First-principles data

orthorhombic ZnSiN2 (Pna21) / SevenNet-0 (machine-learned potential) / atomic volume 11 Å3/atom
tetragonal magnesium cadmium selenide (MgCd4Se5) (I-4m2), uniaxial [110] strain of -1% / vdW-DF-cx / atomic volume 28 Å3/atom
orthorhombic indium silver oxide (InAgO) (Cmme) / PBE / atomic volume 21 Å3/atom
rhombohedral nickel bismuth hafnium oxide (NiBi2HfO6) (R3) / PBEsol / atomic volume 13 Å3/atom
monoclinic nickel indium antimonide (Ni3In2Sb2) (Cm), +1.5% biaxial strain parallel to (010) / PBE / atomic volume 19 Å3/atom
brookite TiO2 (Pbca) / rigid-ion Morse (force field) / atomic volume 11 Å3/atom [experimental value: volume 10.72 Å³/atom (diffraction)]
rock salt VC / LDA / atomic volume 9 Å3/atom [experimental value: volume 9.14 Å³/atom (diffraction)]
HfTi3O8 (P-4m2) / PBE / atomic volume 10 Å3/atom
rhombohedral gallium indium nitride (GaInN2) (R-3m) / PET-OMAD-S+D3(BJ) (machine-learned potential) / atomic volume 11 Å3/atom
tetragonal MnFeCo intermetallic (I4mm), uniaxial [100] strain of +2% / PBEsol / atomic volume 11 Å3/atom
rhombohedral indium scandium aluminum nitride (InScAl2N4) (R-3m) / PET-OMat-S (machine-learned potential) / atomic volume 10 Å3/atom
trigonal tantalum tungsten molybdenum selenide (Ta2WMoSe8) (P3m1), +3% biaxial strain parallel to (0001) / PBE+D3(BJ) / atomic volume 22 Å3/atom